DFT results

α-PbO2-type germanium dioxide (space group Pbcn)
functional: WC
energy relative to the P3221 phase: -100.6 meV/atom

Cs4SnGeBr12 (space group R-3m), +2.25% shear strain between [1-100] and [0001]
functional: HSE06@PBE
theoretical direct gap Eg,dir: 2.005 eV

TiN (titanium nitride), on the lattice of HfN
functional: PBEsol
elastic stiffness coefficient c44: 135.3 GPa
Poisson's ratio from the Hill-averaged bulk and shear moduli: 0.152
longitudinal sound velocity vl (polycrystalline): 7.607 km s⁻¹
vt (polycrystal): 4.874 km s⁻¹
Debye temperature from elastic constants: 710.0 K
measured: unstrained TiN (B1, Fm-3m): Debye temperature = 636 K (calorimetric, computed per mole of metal atoms only, low-temperature specific heat); unstrained TiN (cubic, Fm-3m): Poisson's ratio = 0.19

AlScGaN3 (space group P3m1)
functional: PET-OMat-S (machine-learned potential)
lowest ω_opt(Γ) (< 0 if imaginary): 125.4 cm⁻¹

Sc6InN7 (space group R-3m), +1.5% biaxial strain in the (0001) plane
functional: PBEsol
a-axis length: 3.236 Å
lattice parameter c: 53.95 Å
density ρ: 4.914 g/cc
mean nearest-neighbor separation: 2.259 Å
smallest first-neighbour distance of nitrogen: 2.236 Å
first-shell N bond distance (max.): 2.314 Å

Ir (iridium)
functional: PBEsol
bulk modulus B0: 390 GPa
measured: bulk modulus = 357 GPa

L12 PdNi3
functional: LAK
N(E) within ~0.2 eV of EF: 1.142 states/eV per atom
mean carrier speed at the Fermi energy: 2.959 10⁵ m/s
DOS spin polarization near EF: -75.22 %
largest local magnetic moment (spin contribution): 0.959 μB

In4PBi3 (space group Amm2), +1% uniaxial strain along [010]
functional: MACE-MPA-0 (machine-learned potential)
V/N: 29.0 A^3/atom

Ti3Pt (space group Pm-3n)
functional: r²SCAN
density ρ: 8.864 g/cc
mean nearest-neighbor separation: 2.587 Å
a-axis length: 5.025 Å
average Pt-site bond length (12 nearest neighbors): 2.809 Å
measured: a = 5.03 Å (consensus of five earlier reports)

SnGe3HfSiN8 (space group Pm), +1.5% uniaxial strain along [100], other dimensions held
functional: PBE
total energy per atom referenced to zero strain: 1.664 meV/atom
uniaxial normal stress (compression negative): 2.689 GPa

Sb4Se3Te3, ultrathin sheet
functional: rSCAN
electron affinity χ: 4.86 eV

Ca6P3Br2Cl (space group P31m)
functional: LAK
remark: doubtful
directionally averaged hole effective mass (harmonic mean): 1.345 mₑ

CaZn3O4 (space group Amm2)
functional: RPBE
V/N: 14.1 A^3/atom

magnesium titanate perovskite (space group Pnma)
functional: PBE
enthalpy of formation: -2.90 eV/atom
measured: MgTiO3 (geikielite, rhombohedral, R-3): formation enthalpy = -1573 kJ/mol (298 K)

InSb (indium antimonide) (space group P4/mmm)
functional: r²SCAN
a-axis length: 3.075 Å
lattice parameter c: 6.098 Å
density ρ: 6.813 g/cc
mean nearest-neighbor separation: 3.049 Å
measured: InSb (F-43m): density = 5.775 g/cm³ (298 K)

Li8VO6 (space group R-3), at 2.5 GPa
functional: PBEsol
N(E) within ~0.4 eV of EF: 0.260 states/eV per atom
DOS spin polarization near EF: 99.02 %
largest local magnetic moment (spin contribution): 0.954 μB